DFT results

Within HSE06, hexagonal diamond Si in P63/mmc is found to have a theoretical bandgap of 1.0 eV. As measured, it has a band gap of 1.2 eV (4-layer polytype, optical transmission).